Computed values

We ran PBEsol on In2AlP3 in I4/mmm, #139 and found that its volume is 19 Å³ per atom. We ran PBEsol on In2AlBN4 in R3m, #160 and found that its volume is 12 Å³ per atom. When Au8SF6 in R-3, #148 is calculated with PBEsol, the volume is 16 Å³ per atom. In experiments on InAgO2 (R-3m), the volume is 14.63 Å³/atom (diffraction). When 2H-InAgO2 in P6_3/mmc, #194 is calculated with SevenNet-l3i5+D3(BJ) (machine-learned potential), the volume is 15 Å³ per atom. When CaFe2C2 in I4/mmm, #139 (under 4 GPa pressure) is calculated with r2SCAN, the volume is 11 Å³ per atom. When Mg6ZnAl in Amm2, #38 is calculated with MACE-MPA-0 (machine-learned potential), the volume is 21 Å³ per atom. We ran MACE-MPA-0 (machine-learned potential) on Cu3AsS3Se in Cm, #8 ((010) biaxial strain, ε = -2.25%) and found that its volume is 19 Å³ per atom. When W2ReS6 in P-6m2, #187 is calculated with rVV10, the volume is 19 Å³ per atom. We ran HSE03 on Zr3MoC4 in R-3m, #166 and found that its volume is 12 Å³ per atom. In experiments on unstrained Ca3GeO (Pm-3m), the volume is 21.14 Å³/atom (diffraction). When Ca3GeO in Imma, #74 (+2% uniaxial deformation along [100]) is calculated with PET-OMat-S+D3(BJ) (machine-learned potential), the volume is 21 Å³ per atom. When HgSnSe in R3m, #160 is calculated with r2SCAN, the volume is 38 Å³ per atom. When Ga5N2Sb3 in Cm is calculated with PET-MAD-S 1.6 (machine-learned potential), the volume is 20 Å³ per atom. When BaYCu2Si2 in P-3m1, #164 is calculated with PBEsol, the volume is 21 Å³ per atom. In the lab, C4H8N2O4 (C2/m) shows a volume of 9.35 Å³/atom (diffraction). We ran rVV10 on C4H8N2O4 in C2/m, #12 and found that its volume is 9 Å³ per atom. When NbRu3 in I4/mmm, #139 (-3.6% uniaxial deformation along [001]) is calculated with r2SCAN, the volume is 14 Å³ per atom. When chalcopyrite MgGeAs2 ((100) biaxial strain, ε = +1.2%) is calculated with SevenNet-l3i5+D3(BJ) (machine-learned potential), the volume is 25 Å³ per atom. When MgBi2O6 in P-31m, #162 is calculated with PBEsol, the volume is 13 Å³ per atom. We ran HISS on Nb7Co in Im-3m and found that its volume is 17 Å³ per atom. We ran SevenNet-l3i5 (machine-learned potential) on TiRhCu4 in F-43m, #216 and found that its volume is 13 Å³ per atom. We ran PBEsol on Mg5Pd3 in Cmmm and found that its volume is 17 Å³ per atom. Measurements on ZnAl2O4 (Fd-3m) find a volume of 9.46 Å³/atom (diffraction). We ran LDA on ZnAl2O4 in Cmcm, #63 and found that its volume is 8 Å³ per atom. When Nb4VRh5 in P4/mmm, #123 ((001) biaxial strain, ε = -1.5%) is calculated with PET-OMat-S (machine-learned potential), the volume is 15 Å³ per atom. We ran PBEsol on Mn13Sn3 in Pm-3m, #221 (remark: doubtful) and found that its volume is 13 Å³ per atom. When PdNb2S6 in C2/m, #12 (under 0.5 GPa pressure) is calculated with rVV10, the volume is 20 Å³ per atom. We ran PBEsol on Mn3CoIn4 in P4/mmm, #123 and found that its volume is 16 Å³ per atom. When NbPb2 in Fddd, #70 is calculated with PBEsol, the volume is 24 Å³ per atom. As measured, ScB2 (P6/mmm) has a volume of 10.08 Å³/atom (diffraction). We ran LDA on AlB2-type ScB2 in P6/mmm and found that its volume is 10 Å³ per atom. We ran PET-MAD-S 1.6 (machine-learned potential) on Cu2ZnGeTe4 in Ama2, #40 and found that its volume is 27 Å³ per atom. When ZrVN2 in P3m1, #156 ((0001) biaxial strain, ε = +1%) is calculated with MACE-MPA-0 (machine-learned potential), the volume is 11 Å³ per atom. Experiment gives CsAuO (I4/mmm) a volume of 26.54 Å³/atom (diffraction). When CsAuO in I4/mmm, #139 is calculated with CAM-B3LYP, the volume is 28 Å³ per atom. We ran r2SCAN on Ca2IrNi3P4 in P-4m2 (at 4 GPa) and found that its volume is 14 Å³ per atom. We ran HISS on NbCo in Pnma, #62 and found that its volume is 14 Å³ per atom.